Relaxed structures from a DFT study of interstitial Au in BeO (P63mc)

They can include metastable forms and reference structures, such as a clean host or a free molecule. Learned potentials proposed many of the starting structures, and made any amorphous part.

A periodic cell (AuBe112O112, charge +3), relaxed in r2SCAN:
225
Lattice="-1.3454 11.6517 -4.3705 -9.4179 6.991 4.3705 9.4179 -2.3303 8.741" pbc="T T T"
O -1.383 8.587 -2.798
O -2.708 10.899 -2.743
O -0.001 10.893 -2.744
O -4.057 13.194 -2.725
Be -1.364 10.151 -2.24
Be -2.708 12.436 -2.189
Be 0.006 4.737 -0.927
O -0.003 8.199 -0.815
O -1.386 5.336 -0.593
O -2.666 7.782 -0.555
O -1.384 10.21 -0.565
O 1.382 10.21 -0.564
O -6.719 14.768 -0.561
O -0.001 3.218 -0.542
O -4.039 10.11 -0.538
O -5.383 12.427 -0.544
O -2.705 12.463 -0.542
Be -1.436 8.725 -0.103
Be 1.431 8.721 -0.116
Be -8.052 15.563 -0.059
Be -0.001 1.496 0.011
Be -2.758 6.238 0.009
Be -4.053 8.565 -0.003
Be -5.385 10.88 -0.004
Be -2.725 10.935 -0.01
Be -0.001 10.942 -0.023
Be -6.7 13.228 -0.049
Be -4.047 13.21 0.006
Be -1.507 3.761 0.127
Au 0.002 6.776 0.45
O -0.003 1.564 1.634
O -4.044 3.883 1.647
O -5.373 6.219 1.645
O -4.013 8.542 1.647
O -1.316 8.529 1.633
O 1.293 8.5 1.619
O 4.004 8.535 1.648
O -8.08 10.879 1.64
O -2.692 10.884 1.645
O -0.002 10.886 1.638
O -6.689 13.233 1.615
O -8.037 15.575 1.573
O -1.39 3.826 1.691
O 1.388 3.825 1.689
O -2.66 6.194 1.654
O 2.658 6.185 1.651
O -6.722 8.546 1.651
O -5.38 10.877 1.653
O 2.686 10.879 1.65
O -9.415 13.208 1.679
O -4.034 13.207 1.655
O -1.347 13.207 1.654
O -5.375 15.548 1.65
Be -7.974 12.462 1.993
Be -9.42 14.863 1.994
O -0.002 5.923 2.126
Be -6.712 14.791 2.138
Be -8.056 17.141 2.131
Be 1.354 0.787 2.18
Be -2.746 3.061 2.224
Be -0.001 3.079 2.231
Be 2.743 3.061 2.227
Be -4.059 5.427 2.192
Be 4.058 5.424 2.195
Be -2.706 7.749 2.208
Be 2.7 7.736 2.205
Be -5.373 7.766 2.179
Be -6.698 10.08 2.178
Be -4.029 10.1 2.186
Be 4.027 10.092 2.185
Be -1.356 10.18 2.194
Be 1.345 10.185 2.194
Be -5.352 12.428 2.178
Be -2.691 12.446 2.191
Be -0.002 12.458 2.19
Be -4.039 14.76 2.198
Be -1.447 5.315 2.352
Be 1.443 5.311 2.352
Be -0.014 8.029 2.439
O 1.346 0.814 3.827
O 4.057 0.806 3.836
O 5.383 3.119 3.829
O -4.036 5.441 3.832
O 4.037 5.443 3.837
O -6.726 5.46 3.812
O -8.074 7.793 3.829
O -5.365 7.765 3.825
O -2.679 7.766 3.843
O 2.675 7.76 3.84
O 5.372 7.778 3.826
O -6.681 10.062 3.837
O -4.021 10.099 3.833
O -1.345 10.098 3.828
O 1.341 10.093 3.823
O 4.021 10.087 3.83
O -8.011 12.306 3.761
O -5.38 12.43 3.834
O -2.693 12.434 3.836
O -0.003 12.429 3.834
O -6.756 14.766 3.813
O -4.052 14.76 3.843
O -2.707 3.1 3.853
O -0.003 3.115 3.857
O 2.705 3.103 3.855
O -1.396 5.404 3.949
O 1.392 5.401 3.95
O -0.004 7.799 3.942
Be -8.074 6.219 4.343
Be 4.07 -0.719 4.366
Be -0.006 1.565 4.379
Be 2.704 1.562 4.38
Be 5.388 1.575 4.37
Be -4.037 3.894 4.371
Be -1.361 3.853 4.433
Be 1.358 3.851 4.434
Be 4.04 3.891 4.38
Be -5.374 6.219 4.357
Be -2.717 6.217 4.422
Be -0.001 6.185 4.426
Be 2.714 6.213 4.423
Be 5.375 6.228 4.359
Be -6.694 8.507 4.374
Be -4.031 8.547 4.373
Be 4.03 8.54 4.37
Be -1.378 8.565 4.435
Be 1.374 8.56 4.432
Be 6.717 8.55 4.351
Be 5.35 10.839 4.373
Be -5.339 10.87 4.376
Be -2.69 10.888 4.37
Be -0.002 10.887 4.375
Be 2.69 10.879 4.37
Be -6.665 13.217 4.373
Be -4.026 13.213 4.372
Be -1.347 13.212 4.371
Be -2.697 15.535 4.371
Be -5.37 15.55 4.372
Be -7.903 10.753 4.493
O 6.719 -0.774 6.024
O 2.693 1.556 6.026
O 5.385 1.565 6.027
O 4.032 3.892 6.027
O 6.693 3.917 5.988
O -5.365 6.231 6.005
O -2.699 6.227 6.05
O 5.374 6.23 6.014
O -6.71 8.531 6.021
O 4.027 8.543 6.016
O -4.027 8.552 6.018
O -5.373 10.871 6.023
O -2.685 10.88 6.016
O -0.001 10.877 6.02
O 2.682 10.874 6.015
O -4.049 13.208 6.015
O -1.348 13.212 6.016
O 1.34 13.21 6.016
O -2.708 15.538 6.018
O -1.349 3.871 6.056
O 1.344 3.87 6.056
O -0.002 6.213 6.052
O 2.7 6.221 6.05
O -1.354 8.557 6.053
O 1.353 8.552 6.051
Be 7.983 3.149 6.357
Be 5.354 3.115 6.549
Be 6.711 5.475 6.508
Be 5.373 7.781 6.545
Be 4.023 10.086 6.548
Be -2.694 12.439 6.535
Be -0.005 12.44 6.538
Be 2.679 12.431 6.538
Be -1.351 14.77 6.535
Be 4.033 0.793 6.56
Be 6.699 0.764 6.55
Be -0.003 3.105 6.582
Be 2.692 3.109 6.571
Be -4.035 5.447 6.561
Be -1.354 5.433 6.57
Be 1.352 5.432 6.57
Be 4.039 5.444 6.563
Be -5.36 7.771 6.554
Be -2.699 7.773 6.573
Be -0.001 7.767 6.562
Be 2.7 7.766 6.571
Be -4.024 10.099 6.551
Be -1.348 10.113 6.554
Be 1.345 10.108 6.552
Be -4.044 14.758 6.551
O 8.072 -1.529 8.199
O 6.685 0.748 8.208
O 4.026 0.777 8.205
O -0.005 3.109 8.219
O 2.694 3.11 8.213
O 5.382 3.115 8.205
O -4.039 5.444 8.213
O -1.351 5.438 8.213
O 1.351 5.438 8.212
O 4.046 5.444 8.211
O -2.69 7.776 8.22
O 0 7.767 8.216
O 2.692 7.772 8.216
O -1.347 10.114 8.22
O 1.346 10.11 8.216
O -2.704 12.444 8.178
O -0.002 12.438 8.2
O -1.351 14.783 8.18
Be 2.681 1.56 8.74
Be 5.341 1.554 8.746
Be 1.344 3.883 8.74
Be 4.022 3.893 8.743
Be -2.69 6.216 8.741
Be 0 6.189 8.712
Be 2.693 6.213 8.739
Be -1.35 8.544 8.695
Be 1.352 8.541 8.695
Be -2.719 10.907 8.692
Be 0.001 10.891 8.681
Be -1.37 13.235 8.681
O 1.346 3.891 10.386
O -0.003 6.195 10.38
O -1.336 8.555 10.385
Be 0 7.698 10.765
Be 2.688 3.115 10.909
Be -1.363 5.425 10.916
Be 1.358 5.427 10.915

A periodic cell (AuBe112O112, charge +1), relaxed in r2SCAN with forces of up to 0.10 eV/Å left:
225
Lattice="-1.3454 11.6517 -4.3705 -9.4179 6.991 4.3705 9.4179 -2.3303 8.741" pbc="T T T"
O -1.363 8.541 -2.705
O -2.64 10.906 -2.676
O 0.019 10.878 -2.701
O -4.043 13.2 -2.697
Be -1.323 10.078 -2.14
Be -2.693 12.459 -2.136
O -4.042 10.09 -0.558
O 0.019 3.15 -0.528
O -1.354 5.428 -0.529
O -2.687 7.746 -0.497
O -0.027 7.762 -0.538
O -1.345 10.085 -0.518
O 1.341 10.094 -0.529
O -5.388 12.448 -0.494
O -2.699 12.433 -0.511
O -6.73 14.763 -0.527
Be 0.073 1.644 0.029
Be -1.35 3.885 0.008
Be -2.693 6.2 0.017
Be -0.023 6.211 0.002
Be -4.044 8.542 -0.012
Be -1.363 8.532 0.019
Be 1.287 8.54 -0.006
Be -5.383 10.861 -0.023
Be -2.71 10.856 -0.013
Be -0.011 10.87 0.012
Be -6.744 13.209 -0.005
Be -4.043 13.207 0.014
Be -1.344 13.202 0.002
Be -8.077 15.539 -0.009
O 3.812 8.564 1.467
O 2.671 6.205 1.63
O -4.036 8.541 1.649
O 1.274 8.541 1.642
O -5.381 10.866 1.632
O -2.697 10.862 1.638
O -9.43 13.207 1.65
O -6.745 13.211 1.633
O -1.342 13.2 1.641
O -8.093 15.542 1.636
O 0.017 1.569 1.676
O -4.034 3.876 1.66
O -1.351 3.876 1.66
O 1.339 3.882 1.657
O -5.344 6.208 1.659
O -2.686 6.2 1.664
O -0.014 6.205 1.653
O -1.365 8.538 1.66
O -6.707 8.552 1.662
O -8.063 10.906 1.654
O -0.01 10.872 1.657
O 2.681 10.877 1.654
O -4.041 13.209 1.681
O -5.385 15.535 1.672
Be -5.417 12.406 2.134
Be -2.668 12.404 2.142
Be -6.767 14.751 2.141
Be 1.352 0.774 2.205
Be -2.695 3.105 2.197
Be -0.004 3.117 2.203
Be 2.669 3.077 2.19
Be 3.969 5.342 2.187
Be -4.02 5.428 2.193
Be -1.35 5.428 2.194
Be 1.321 5.427 2.191
Be -5.366 7.768 2.183
Be -2.703 7.761 2.182
Be -0.043 7.758 2.193
Be 2.573 7.758 2.188
Be -6.724 10.104 2.175
Be -4.041 10.089 2.17
Be -1.354 10.087 2.182
Be 1.324 10.095 2.19
Be 4.016 10.092 2.183
Be -8.085 12.441 2.178
Be -0.001 12.42 2.186
Be -9.435 14.755 2.183
Be -4.05 14.755 2.152
Be -8.066 17.087 2.19
Au 5.87 8.05 2.867
O 1.338 0.765 3.845
O 4.023 0.783 3.838
O 2.663 3.076 3.837
O 5.373 3.094 3.839
O -6.676 5.439 3.835
O -4.023 5.431 3.846
O -1.348 5.427 3.846
O 1.332 5.427 3.837
O 3.986 5.351 3.825
O -8.043 7.783 3.846
O -5.371 7.768 3.837
O -2.701 7.765 3.833
O -0.04 7.757 3.84
O 2.594 7.768 3.826
O -6.738 10.091 3.83
O -4.039 10.096 3.831
O -1.347 10.083 3.835
O 1.331 10.097 3.84
O 4.028 10.068 3.849
O -8.093 12.433 3.831
O -5.43 12.387 3.771
O -2.653 12.382 3.787
O 0.001 12.422 3.838
O -6.791 14.746 3.774
O -2.695 3.104 3.855
O -0.011 3.106 3.85
O -4.076 14.738 3.967
Be -4.029 12.97 4.21
Be -5.585 15.664 4.215
Be -6.77 13.188 4.335
Be 4.008 -0.744 4.374
Be 2.675 1.542 4.381
Be 5.376 1.55 4.375
Be 4.003 3.829 4.378
Be -4.04 3.884 4.366
Be -1.352 3.881 4.375
Be 1.339 3.878 4.373
Be -7.957 6.232 4.395
Be -5.354 6.218 4.367
Be -2.686 6.217 4.362
Be -0.006 6.208 4.37
Be 2.676 6.205 4.376
Be -6.707 8.548 4.373
Be -4.035 8.539 4.369
Be -1.364 8.535 4.373
Be 1.283 8.541 4.376
Be -5.405 10.834 4.358
Be -2.678 10.833 4.369
Be -8.067 10.893 4.376
Be -0.008 10.871 4.373
Be 2.677 10.878 4.378
Be 5.382 10.877 4.399
Be -1.332 13.2 4.353
Be 1.347 13.199 4.373
Be 5.291 6.041 4.529
O 4.999 7.547 4.458
Be 3.843 8.553 4.532
Be 7.119 8.771 4.561
Be -4.534 14.473 5.495
O -4.132 13.004 5.835
O -2.344 15.736 5.857
O 6.738 -0.795 6.018
O 2.684 1.539 6.029
O 5.379 1.539 6.026
O -1.363 3.876 6.048
O 1.346 3.882 6.019
O 4.02 3.85 6.03
O 6.727 3.856 6.026
O -5.384 6.218 6.013
O -2.69 6.22 6.007
O 0 6.213 6.016
O 2.69 6.212 6.031
O -6.732 8.53 6.023
O -4.041 8.537 6.021
O -1.36 8.544 6.024
O 1.309 8.546 6.027
O -5.415 10.818 6.009
O -2.695 10.866 6.021
O -0.015 10.879 6.022
O 2.672 10.892 6.029
O -1.356 13.225 6.014
O 1.345 13.206 6.025
O 5.376 6.077 6.157
O 3.916 8.611 6.161
Be 0.015 3.097 6.533
Be -4.038 5.47 6.516
Be -1.346 5.457 6.533
Be 5.337 7.74 6.455
Be -2.707 12.414 6.549
Be -1.18 14.776 6.523
Be 4.032 0.774 6.565
Be 6.723 0.779 6.562
Be 2.687 3.088 6.558
Be 5.376 3.093 6.564
Be 8.065 3.099 6.56
Be 1.344 5.436 6.554
Be 4.009 5.392 6.615
Be 6.732 5.39 6.612
Be -5.386 7.768 6.556
Be -2.697 7.772 6.553
Be -0.018 7.772 6.555
Be 2.638 7.765 6.612
Be -4.047 10.08 6.557
Be -1.352 10.094 6.558
Be 1.33 10.101 6.557
Be 4.005 10.129 6.612
Be 0 12.424 6.555
Be 2.686 12.432 6.559
O 4.036 0.77 8.213
O 6.723 0.766 8.213
O 0.024 3.092 8.167
O 2.7 3.094 8.205
O 5.383 3.095 8.214
O 1.34 5.433 8.209
O 4.011 5.416 8.246
O -4.054 5.495 8.16
O -1.347 5.468 8.168
O -2.696 7.772 8.207
O -0.008 7.782 8.203
O 2.66 7.755 8.241
O -1.353 10.099 8.207
O 1.334 10.103 8.203
O -2.723 12.434 8.215
O -0.012 12.431 8.203
O -1.207 14.789 8.248
O 8.169 -1.45 8.251
Be 5.38 1.547 8.748
Be -1.243 3.944 8.665
Be 1.383 3.885 8.727
Be -2.686 6.231 8.726
Be 0.02 6.247 8.727
Be -1.351 8.549 8.743
Be 1.337 8.556 8.75
Be -2.695 10.86 8.747
Be -0.01 10.877 8.74
Be 4.045 3.869 8.755
Be 2.686 6.21 8.762
Be -1.348 13.204 8.764
O 1.455 3.899 10.384
O 0.068 6.299 10.385
O -1.346 8.542 10.397
Be 2.753 3.106 10.927
Be 1.39 5.461 10.929
Be -1.248 5.571 10.895
Be 0.025 7.819 10.93

A periodic cell (AuBe112O112, charge -1), relaxed in r2SCAN with forces of up to 0.12 eV/Å left:
225
Lattice="-1.3454 11.6517 -4.3705 -9.4179 6.991 4.3705 9.4179 -2.3303 8.741" pbc="T T T"
O -1.335 8.552 -2.766
O -4.035 13.142 -2.838
O -2.694 10.863 -2.74
O -0.031 10.883 -2.718
Be -1.352 10.094 -2.198
Be -2.69 12.411 -2.197
O -2.687 7.844 -0.673
O 0.037 3.085 -0.616
O -1.335 5.449 -0.638
O -0.006 7.758 -0.552
O -4.042 10.084 -0.548
O -1.329 10.078 -0.548
O 1.33 10.084 -0.519
O -5.428 12.324 -0.537
O -2.654 12.331 -0.535
O -6.836 14.747 -0.534
Be -1.285 3.886 -0.184
Be -2.727 6.287 -0.215
Be -0.004 1.553 -0.026
Be -0.006 6.217 -0.029
Be -4.029 8.538 -0.022
Be -1.345 8.536 -0.027
Be 1.329 8.535 0.013
Be -5.408 10.811 0.001
Be -2.669 10.815 -0.001
Be -0.003 10.867 0.002
Be 2.683 10.869 -0.006
Be -6.729 13.194 0.004
Be -1.341 13.187 0.008
Be -8.162 15.545 -0.009
Be -9.472 17.873 -0.004
Be -4.055 12.939 0.111
Be -5.762 15.704 0.18
O -2.744 6.437 1.281
O -1.274 3.842 1.396
Be -2.68 3.096 1.542
O -4.076 3.888 1.506
O -0.011 1.556 1.642
O 1.349 3.891 1.638
O -0.039 6.2 1.643
O 4.027 8.531 1.644
O -4.053 8.574 1.633
O -1.326 8.562 1.63
O -8.059 10.878 1.642
O 2.678 10.867 1.638
O -9.411 13.206 1.617
O -5.383 6.22 1.651
O 2.676 6.207 1.656
O -6.729 8.54 1.66
O 1.337 8.53 1.657
O -2.68 10.847 1.655
O -5.394 10.851 1.658
O 0.004 10.869 1.652
O -4.046 13.1 1.737
O -6.73 13.197 1.661
O -1.333 13.177 1.663
O -8.096 15.538 1.653
O -5.45 15.538 1.744
Be -1.508 5.46 1.838
Be 0 3.124 2.142
Be -2.695 7.782 2.107
Be 4.025 10.085 2.146
Be 1.334 0.781 2.184
Be 2.689 3.112 2.176
Be 1.317 5.441 2.2
Be 4.032 5.431 2.172
Be -5.376 7.748 2.184
Be -0.016 7.747 2.197
Be 2.684 7.759 2.184
Be -6.727 10.082 2.188
Be -4.04 10.086 2.189
Be -1.337 10.082 2.189
Be 1.341 10.086 2.18
Be -8.075 12.423 2.174
Be -5.404 12.389 2.224
Be -2.675 12.39 2.219
Be 0.007 12.413 2.186
Be -6.766 14.739 2.234
Be -4.043 14.713 2.195
Be -9.429 14.756 2.166
Be -8.108 17.095 2.206
Be -3.842 5.423 2.277
O -2.423 5.209 2.979
Au -2.642 3.198 3.738
O 1.352 0.769 3.836
O 4.032 0.78 3.841
O 0.099 3.114 3.839
O 2.724 3.106 3.826
O 5.389 3.099 3.817
O -6.834 5.444 3.848
O 4.059 5.434 3.814
O -2.678 7.733 3.791
O -8.088 7.772 3.836
O -5.42 7.8 3.842
O 2.702 7.769 3.836
O 5.375 7.769 3.814
O -6.733 10.104 3.837
O -4.032 10.084 3.838
O -1.339 10.079 3.839
O 1.354 10.106 3.829
O 4.019 10.082 3.793
O -8.084 12.425 3.827
O 0.002 12.414 3.837
O 1.419 5.453 3.853
O 0.043 7.785 3.851
O -5.4 12.409 3.862
O -2.679 12.407 3.859
O -6.755 14.74 3.863
O -4.053 14.736 3.854
O -4.349 5.466 3.975
Be 5.385 1.543 4.347
Be 4.057 3.884 4.346
Be -2.59 6.078 4.264
Be 5.384 6.217 4.339
Be 6.716 8.536 4.349
Be 5.378 10.799 4.263
Be 2.693 1.553 4.364
Be 1.431 3.902 4.379
Be 2.744 6.217 4.372
Be -5.526 6.279 4.427
Be -4.023 8.497 4.355
Be -1.346 8.5 4.364
Be 4.035 8.538 4.355
Be -6.743 8.561 4.368
Be 1.366 8.572 4.375
Be -2.687 10.848 4.37
Be -8.07 10.876 4.352
Be -5.378 10.856 4.374
Be 0.001 10.862 4.368
Be 2.693 10.881 4.352
Be -6.741 13.191 4.387
Be -4.04 13.192 4.371
Be -1.339 13.185 4.391
Be 1.341 13.202 4.364
Be -5.39 15.524 4.366
Be 0.199 6.318 4.548
O -1.046 5.509 4.622
Be -0.937 4.017 4.671
O 6.724 -0.787 6.007
O 5.375 1.541 5.991
O 2.687 1.555 6.01
O 1.364 3.89 6.039
O 4.038 3.886 5.985
O 6.727 3.889 5.969
O 2.757 6.214 6.022
O 5.386 6.222 5.974
O -4.045 8.54 6.013
O -1.334 8.528 6.023
O 4.043 8.541 6.004
O -6.747 8.559 6.022
O 1.388 8.596 6.026
O -5.381 10.867 6.018
O -2.688 10.86 6.016
O 0.005 10.872 6.016
O 2.708 10.892 6.01
O -4.039 13.194 6.016
O -1.349 13.192 6.026
O 1.337 13.206 6.011
O -2.695 15.524 6.002
O -5.46 6.245 6.084
O -2.761 6.224 6.087
O -1.292 3.778 6.201
O 0.229 6.35 6.222
Be -1.288 5.503 6.33
Be 4.022 0.766 6.522
Be 6.716 0.761 6.503
Be 5.371 3.105 6.485
Be 8.078 3.113 6.486
Be 4.068 5.433 6.546
Be 6.732 5.47 6.475
Be -2.701 7.742 6.547
Be 5.38 7.763 6.54
Be -4.035 10.082 6.538
Be -1.343 10.081 6.539
Be 4.036 10.086 6.545
Be -2.695 12.416 6.54
Be -0.002 12.426 6.543
Be 2.691 12.452 6.531
Be -4.037 14.754 6.532
Be -1.351 14.755 6.54
Be 0.047 3.058 6.647
Be 2.707 3.107 6.559
Be -4.063 5.471 6.588
Be 1.431 5.45 6.632
Be -5.399 7.78 6.564
Be 0.054 7.834 6.623
Be 2.704 7.764 6.553
Be 1.367 10.121 6.553
O 5.359 3.109 8.093
O 8.081 -1.569 8.161
O 4.015 0.767 8.159
O 6.713 0.758 8.178
O 2.707 3.095 8.205
O -4.053 5.433 8.236
O -1.328 5.443 8.212
O 4.055 5.426 8.196
O 2.677 7.729 8.204
O -2.69 7.773 8.207
O -1.346 10.095 8.189
O 1.345 10.097 8.2
O -2.698 12.425 8.183
O -0.039 12.419 8.187
O -1.379 14.756 8.19
O 0.037 3.076 8.258
O 1.389 5.402 8.256
O 0.007 7.805 8.254
Be 5.319 1.595 8.632
Be -1.342 3.896 8.701
Be -2.669 6.198 8.7
Be 0.005 6.2 8.706
Be -1.351 8.543 8.73
Be 1.356 8.547 8.745
Be -2.689 10.872 8.703
Be 0 10.869 8.715
Be -1.362 13.206 8.709
Be 1.371 3.866 8.774
Be 4.057 3.879 8.761
Be 2.706 6.189 8.761
O 1.345 3.875 10.406
O 0.009 6.202 10.369
O -1.352 8.536 10.377
Be 2.711 3.118 10.937
Be -1.335 5.424 10.876
Be 1.346 5.429 10.919
Be 0.021 7.747 10.868

A periodic cell (AuBe112O112, charge -3), relaxed in r2SCAN with forces of up to 0.11 eV/Å left:
225
Lattice="-1.3454 11.6517 -4.3705 -9.4179 6.991 4.3705 9.4179 -2.3303 8.741" pbc="T T T"
O -1.309 8.548 -2.708
O -2.664 10.894 -2.696
O 0.004 10.87 -2.722
O -4.036 13.205 -2.723
Be -1.333 10.1 -2.182
Be -2.675 12.433 -2.184
O -0.072 3.074 -0.661
O -1.343 5.431 -0.546
O -2.667 7.75 -0.503
O 0.011 7.756 -0.541
O -4.03 10.112 -0.518
O -1.346 10.073 -0.533
O 1.336 10.074 -0.531
O -2.674 12.439 -0.543
O -5.367 12.45 -0.546
O -6.71 14.769 -0.547
Be 0.003 1.568 -0.024
Be -1.349 3.873 -0.026
Be -2.678 6.206 0.029
Be 0.001 6.202 -0.032
Be -4.063 8.518 -0.01
Be -1.339 8.527 0.014
Be 1.358 8.525 0.003
Be -0.011 10.847 0.001
Be 2.694 10.829 0.01
Be -5.366 10.886 0
Be -2.681 10.874 -0.015
Be -6.719 13.217 -0.03
Be -4.008 13.223 -0.031
Be -8.054 15.551 -0.018
O 1.192 3.732 1.283
O 2.651 6.289 1.283
O -0.017 1.529 1.631
O -1.373 3.885 1.627
O 0.02 6.184 1.634
O -6.738 8.535 1.635
O 4.039 8.524 1.632
O -8.091 10.878 1.628
O -5.359 10.877 1.62
O -2.673 10.861 1.619
O -9.436 13.216 1.618
O -6.722 13.213 1.601
O -4.011 13.217 1.603
O -1.326 13.199 1.621
O -8.073 15.542 1.621
O -5.375 15.55 1.6
O -4.037 3.873 1.667
O -5.376 6.198 1.68
O -2.679 6.212 1.671
O -4.018 8.543 1.663
O -1.335 8.524 1.662
O 1.35 8.517 1.66
O -0.004 10.84 1.656
O 2.692 10.829 1.668
Be 1.439 5.314 1.791
Be 0.006 3.104 2.108
Be -6.721 10.074 2.113
Be -8.093 12.431 2.107
Be -5.359 12.427 2.107
Be -2.651 12.418 2.117
Be -6.718 14.789 2.115
Be -4.015 14.789 2.12
Be 1.363 0.794 2.174
Be -2.681 3.11 2.179
Be -4.037 5.44 2.186
Be -1.32 5.432 2.197
Be 2.744 7.64 2.184
Be 0.022 7.729 2.207
Be -5.389 7.769 2.158
Be -2.691 7.765 2.196
Be -4.017 10.087 2.155
Be -1.342 10.078 2.182
Be 1.346 10.057 2.193
Be 4.033 10.053 2.195
Be -0.004 12.398 2.196
Be -9.406 14.762 2.178
Be -8.08 17.092 2.181
Be 2.63 3.367 2.27
O 2.092 4.693 2.959
Au 3.951 5.49 3.734
O -6.719 10.078 3.719
O -8.103 12.426 3.703
O -5.354 12.432 3.714
O -2.642 12.403 3.732
O -6.724 14.809 3.72
O -4.04 14.792 3.738
O 1.334 0.719 3.834
O -2.668 3.122 3.82
O 0.032 3.135 3.777
O -6.722 5.446 3.832
O -4.05 5.444 3.83
O -1.389 5.466 3.849
O -8.074 7.778 3.824
O -5.387 7.773 3.829
O -4.017 10.091 3.786
O -1.359 10.109 3.833
O 4.027 10.087 3.848
O -0.004 12.42 3.849
O 4.06 0.689 3.852
O 5.406 3.049 3.861
O -2.71 7.775 3.851
O -0.06 7.807 3.869
O 2.613 7.813 3.901
O 5.473 7.892 3.883
O 1.322 10.113 3.85
O 2.781 2.849 3.968
Be -6.742 13.241 4.13
Be -8.112 10.809 4.152
Be -3.955 13.237 4.172
Be 0.047 1.599 4.341
Be -4.015 3.896 4.342
Be 1.488 4.066 4.253
Be -5.392 10.842 4.264
Be -2.705 10.888 4.347
Be -5.378 15.518 4.341
Be 2.695 1.421 4.425
Be 5.384 1.508 4.377
Be -1.281 3.908 4.353
Be -8.058 6.235 4.368
Be -5.391 6.231 4.366
Be -2.731 6.219 4.378
Be 5.629 6.353 4.449
Be 4.038 8.519 4.396
Be -6.733 8.566 4.385
Be -4.058 8.555 4.371
Be -1.385 8.58 4.386
Be 1.29 8.577 4.402
Be 6.777 8.607 4.39
Be -0.018 10.885 4.376
Be 2.687 10.86 4.378
Be 5.381 10.864 4.367
Be -1.345 13.205 4.367
Be 1.345 13.194 4.394
Be -2.708 15.518 4.395
Be 3.995 3.59 4.63
Be -0.19 6.318 4.567
O 1.1 5.604 4.67
Be 2.389 6.391 4.76
O -3.854 13.275 5.712
O -5.375 10.857 5.843
O 6.714 -0.794 6.038
O 5.387 1.504 6.043
O -1.323 3.909 6.004
O 6.719 3.884 6.042
Be 4.008 5.394 6.034
O -5.402 6.209 6.017
O -2.766 6.223 6.028
O -6.738 8.526 6.01
O -4.062 8.558 6.023
O -1.404 8.608 6.037
O -2.711 10.902 6.006
O -0.016 10.887 6.027
O 2.686 10.871 6.028
Be -5.291 12.571 6.039
O -1.314 13.208 6.016
O 1.354 13.193 6.037
O -2.691 15.53 6.037
O 2.692 1.448 6.089
O 1.376 3.796 6.148
O 5.5 6.269 6.098
O 1.301 8.574 6.065
O 4.039 8.559 6.053
O 4.057 3.703 6.223
O -0.257 6.357 6.238
O 2.662 6.332 6.318
Be 1.245 5.435 6.39
Be 8.059 3.11 6.545
Be -4.098 10.144 6.55
Be -2.71 12.455 6.527
Be 4.039 0.733 6.586
Be 6.716 0.752 6.565
Be 2.667 3.041 6.649
Be 0.031 3.105 6.56
Be 5.409 3.056 6.643
Be -4.071 5.444 6.552
Be 6.747 5.437 6.599
Be -1.439 5.451 6.632
Be -5.419 7.792 6.56
Be -2.731 7.784 6.561
Be -0.076 7.839 6.643
Be 5.397 7.774 6.59
Be -1.389 10.136 6.561
Be 1.325 10.114 6.562
Be 4.045 10.102 6.551
Be 0.002 12.439 6.554
Be 2.693 12.427 6.554
Be -4.086 14.656 6.585
Be -1.347 14.764 6.553
Be 2.684 7.834 6.673
O 8.085 -1.527 8.206
O 4.044 0.758 8.237
O 6.716 0.763 8.212
O -0.029 3.09 8.225
O -4.044 5.417 8.206
O 1.298 5.427 8.241
O -2.69 7.744 8.212
O -1.356 10.117 8.206
O 1.34 10.124 8.204
O 0.042 12.44 8.199
O -2.557 12.454 8.208
O -1.314 14.777 8.218
O 2.682 3.073 8.29
O 5.42 3.076 8.273
O -1.396 5.412 8.261
O 4.052 5.421 8.326
O -0.019 7.816 8.266
O 2.688 7.834 8.279
Be 1.329 3.895 8.733
Be 4.037 3.904 8.74
Be -0.01 6.2 8.723
Be 2.694 6.175 8.668
Be -1.373 8.565 8.746
Be -2.718 10.9 8.749
Be -0.013 10.892 8.723
Be -1.275 13.221 8.747
Be 5.386 1.538 8.767
Be -2.709 6.196 8.763
Be 1.334 8.565 8.754
O 1.344 3.881 10.405
O -0.02 6.201 10.373
O -1.383 8.554 10.377
Be 2.691 3.113 10.919
Be -1.35 5.414 10.923
Be 1.344 5.443 10.903
Be -0.043 7.747 10.857
